[DFT-r2SCAN] monoclinic Y2Zr4O11 (Cm): formation energy = -3.81 eV/atom
[DFT-r2SCAN] ScRu2Al (Fm-3m): formation energy = -0.60 eV/atom
[DFT-r2SCAN] RePtAg (R-3m): density = 17.39 g/cm³, energy above competing phases = 79 meV/atom, cohesive energy = 5.44 eV/atom, states at Fermi level = 0.67 per eV per atom
[DFT-PBEsol] Ta3N5 (Cmcm): formation energy = -1.15 eV/atom [experiment: formation enthalpy = -849.8 kJ/mol, or -1.101 eV/atom (powder, high-temperature oxide melt drop solution calorimetry)]
[DFT-r2SCAN] triclinic LiLu32O45N (P1), treated as non-magnetic: volume = 14.2 Å³/atom
[DFT-r2SCAN] Ru2MnGe (Fm-3m): volume = 13.3 Å³/atom
[derived from HSE06, and from the study of self-trapping (r²SCAN+rVV10, with the carrier's self-interaction removed), with any spin-orbit correction] Li29MgZnO(CN2)15(NH2) (P1): calculated band gap, with any spin-orbit shift, less the depth of the self-trapped hole's level = 3.35 eV
[DFT-r2SCAN] rhombohedral MgCu3 (R-3m): bulk modulus = 111 GPa
[DFT-r2SCAN] Fe7AlB6 (Amm2) (remark: the magnetic order is undecided): magnetic moment = 0.79 μB/atom
[DFT-r2SCAN] cubic La6UN8 (Fm-3m): volume = 19.0 Å³/atom
[r²SCAN+rVV10] hexagonal LiSrAs (P-6m2): density = 3.93 g/cm³, energy above competing phases = 93 meV/atom, cohesive energy = 3.33 eV/atom
[r²SCAN, harmonic] monoclinic YCu2ScTe4 (P2/m): lowest optical phonon at Γ (negative if imaginary) by r2SCAN = 46 cm⁻¹, highest phonon at Γ without the LO shift by r2SCAN = 221 cm⁻¹, lowest phonon among the waves that double the cell (negative if imaginary) by r2SCAN = 30 cm⁻¹, most imaginary phonon (negative, or 0 if there is none) by r2SCAN = 0 cm⁻¹, top of the phonon spectrum by r2SCAN = 232 cm⁻¹, mean phonon frequency by r2SCAN = 118 cm⁻¹
[r²SCAN+rVV10] monoclinic W3Te2Se4 (Cm): magnetic moment = 0.00 μB/atom
[r²SCAN+rVV10] LiTiO(AsO4) (P21/c): density = 3.71 g/cm³, energy above competing phases = 22 meV/atom, cohesive energy = 5.32 eV/atom
[r²SCAN+rVV10] tetragonal AgMgBeAlTe4 (I-4): shear modulus = 20 GPa, Young's modulus = 52 GPa
[r²SCAN+rVV10] rhombohedral (XeF2)(TeF6) (R-3): formation energy = -1.75 eV/atom
[DFT-r2SCAN] rhombohedral CuMnS2 (R3m): volume = 17.0 Å³/atom
[r²SCAN+D4] tetragonal Ta3Se2 (I4/mmm): formation energy = -0.59 eV/atom
[DFT-r2SCAN] trigonal Ni26RuPt50Zn (P3) (remark: the magnetic order is undecided): largest atomic moment = 1.17 μB, magnetisation = 0.01 T, size of the spin polarisation at Fermi level = 2 %, lead of parallel spins over the best other order = -43 meV per magnetic atom
[DFT-HSE06] hexagonal FrRbS (P63/mmc): calculated least direct gap = 2.99 eV, calculated band gap with spin-orbit coupling = 2.97 eV
[DFT-r2SCAN] orthorhombic Hf4AsN4Te (Pmmm): volume = 18.5 Å³/atom
[DFT-r2SCAN] orthorhombic ThHfN2Te (Pmmm): calculated band gap = 0.96 eV
[DFT-HSE06] monoclinic Sc7RhO12 (C2/c): calculated least direct gap = 3.53 eV, density = 4.33 g/cm³, energy above competing phases = 9 meV/atom
[r²SCAN+rVV10] monoclinic ZnCl2 (P21/c): shear modulus = 10 GPa, Young's modulus = 25 GPa